Simulation summary

Ba2SnPbO6 (space group Fm-3m), +2% biaxial strain in the (001) plane, other dimensions held | PET-MAD-S 1.6+D3(BJ) (machine-learned potential) | strain energy: 11.82 meV atom⁻¹ | half-trace of the in-plane stress tensor (compression negative): 6.037 GPa
MgNaAs (space group P4/nmm) | revPBE | average volume per atom: 24 A^3/atom [observed: volume 23.18 Å³/atom (diffraction)]
cubic lead titanium oxide | AM05 | heat of formation: -2.4 eV/atom [observed: PbTiO3 (macedonite, P4mm): formation enthalpy -1198.7 kJ/mol (298.15 K)]
Bi2SeTe2 (space group C2/m) | PBE+D3(BJ) | heat of formation: -0.2 eV/atom [observed: Bi2SeTe2 (R-3m): formation enthalpy -112 kJ/mol]
IrZrSi (space group Pnma) | optB88-vdW | average volume per atom: 16 A^3/atom
Ge2SeTe (space group Cm), Cm order with 39% unlike pairs | PET-OMat-S (machine-learned potential) | G_Hill: 17.72 GPa | Young's modulus (Voigt–Reuss–Hill average): 44.29 GPa | Poisson's ratio from the Hill-averaged bulk and shear moduli: 0.250 | longitudinal sound speed in the polycrystalline material: 3.090 km/s | transverse elastic wave velocity in the polycrystal: 1.785 km/s | Debye temperature from elastic wave velocities: 198.5 K
In6Se5S, freestanding sheet | PBE | calculated band-gap energy: 1.5 eV
V3Cu2La2O10 (space group I4/mmm) | r2SCAN | net magnetic moment μ: 0.2 μB per atom